Simulation summary

Measurements on Cs2PtCl6 (Fm-3m) find an optical gap of 2.16 eV (powder). vacancy-ordered double perovskite Cs2PtCl6 in Fm-3m was studied in GW (G0W0@r2SCAN), where its computed VBM–CBM gap equals 4.6 eV.

Within r2SCAN+SOC, AuAlSe2 in R-3m is found to have an average volume per atom of 23 Å^3/atom.